| compound | symmetry | case | functional | remark | result | experiment |
|---|---|---|---|---|---|---|
| CoAl (cobalt aluminide) | C2/m | (0 0 1) slab, 3.9 Å film | PET-OMat-S (machine-learned potential) | - | surface formation energy 1.9 J/m2 | - |
| Ga4TeSeS2 | - | neutral Ga-on-Te antisite in a sheet, 32-atom cell, from the pure elements | vdW-DF-C09 | doubtful: it includes the strain energy of another functional's geometry | formation enthalpy 1.9 eV | - |
| rhombohedral antimony triiodide | R-3 | isolated sheet, 3 layers | DFT-LDA | - | E_vac − E_CBM 4.2 eV | - |
| Al3LuO6 | R3 | Hg dopant on a Lu site, 1 in 4 | mBJ | - | net magnetic moment of the simulation cell (spin only) 1 Bohr magnetons; largest atomic spin magnetic moment 0.174 Bohr magnetons | - |
| Al2GaN6Sc3 | C2/m | - | MACE-MPA-0 (machine-learned potential) | - | formation enthalpy -1.3 eV per atom | - |
| Al2Cu3Ni3 | P-4m2 | Au dopant on a Ni site (site 2 of 3), 1 in 12 | DFT (PBEsol) | - | density of states N(E) averaged over approximately E_F ± 0.4 eV 0.381 states/eV per atom | - |
| GeSi4C | Imm2 | - | DFT (PBEsol) | - | lattice constant a 3.594 Å; length of lattice vector b 3.599 Å; lattice constant c 15.54 Å; density 3.255 g cm⁻³; mean nearest-neighbour (NN) spacing 2.173 Å; shortest interatomic distance 2.042 Å | - |
| HfSSe | P3m1 | sheet, 3 layers | r²SCAN+rVV10 | doubtful | E_vac − E_VBM 6.2 eV | - |
| MgHgS2 | P4/mmm | (110) surface, 10.9 Å film | DFT (PBE) | - | vacuum work function 5.0 eV | - |
| ScAlGa | Imma | - | PET-OMAD-S (machine-learned potential) | - | bulk modulus 85 GPa | - |
| ScTaO4 (scandium tantalate) | P-1 | (0 1 0) slab, 5.1 Å film | revTPSS | - | E_vac − E_CBM 1.1 eV | - |
| LiCl (lithium chloride) | R-3m | neutral Cu in an interstitial position, under +1% of biaxial strain in the (111) plane, 32-atom cell | RPBE | - | calculated largest E_g near the Fermi energy 2.933 eV; calculated energy gap between occupied and unoccupied states 0.375 eV | undoped LiCl (Fm-3m): band gap = 9.4 eV |
| NbSe4V | P2_1/c | (0 0 1) slab, 8.6 Å film | DFT (PBEsol) | - | surface formation energy 0.7 J/m2 | - |
| ordered Ga2Sn0.5Si0.5O5 | Amm2 | N dopant on an O site (site 2 of 6), 5% N | HSE06@PBE | - | calculated energy gap between occupied and unoccupied states 2.202 eV; net magnetic moment of the simulation cell (spin only) 1 Bohr magnetons; largest atomic spin magnetic moment 0.271 Bohr magnetons | - |
| ordered Hf0.25Zr0.75C | P4/mmm | - | DFT (PBEsol) | - | lattice constant a 3.292 Å; lattice constant c 9.307 Å | - |
| ordered W0.6Mo0.4 | Fmmm | - | PW91 | - | density of states N(E) averaged over approximately E_F ± 0.2 eV 0.524 states/eV per atom | - |